Calculated properties

orthorhombic MnFePtNi [No. 47], (010) in-plane biaxial strain of +3%, no out-of-plane cell relaxation by PBEsol (remark: not the ground state) → mean density of states in a window of roughly ±0.2 eV centred on EF 1.316 states/eV per atom, degree of spin polarisation around EF 7.80 %, largest local magnetic moment (spin contribution) 3.003 μ_B, direction-averaged in-plane stress σip (positive for tension) 9.517 GPa
trigonal InAlN2 [No. 156], under +1.2% shear between [1-100] and [0001] by PET-MAD-S 1.6 (machine-learned potential) → energy relative to the unstrained structure 0.327 meV atom⁻¹, shearing stress 0.734 GPa
BeZnS2 [P3m1], -1.5% biaxial strain in the (0001) plane by HSE06@PBE → calculated minimum direct band gap 4.227 eV
monoclinic TiNbNO3 [No. 4] by PBEsol → ΔHf -2.5 eV atom⁻¹
tetradymite-type Sb2SeTe2, ε_[11-20] = -1.5%, uniaxial by PBE+D3(BJ) → mean atomic volume 30 Å3/atom [experimental value: unstrained Sb2SeTe2 (R-3m): volume 30.32 Å³/atom (302 K, diffraction)]
HfSn2S5Se, sheet, +1.2% biaxial strain in its plane by PBE0@PBE → IP 7.1 eV
ZrSnSe2Te2, 2D sheet by rev-vdW-DF2 (remark: doubtful) → work function Φ 5.3 eV
tetragonal RbLiAu2 [No. 123], at 4 GPa by PBE+D3(BJ) → calculated VBM–CBM gap 0.0 eV